DFT results

geversite (platinum diantimonide) by PBE → mean atomic volume 23.4 Å^3/atom [measured: volume 22.28 Å³/atom (diffraction)]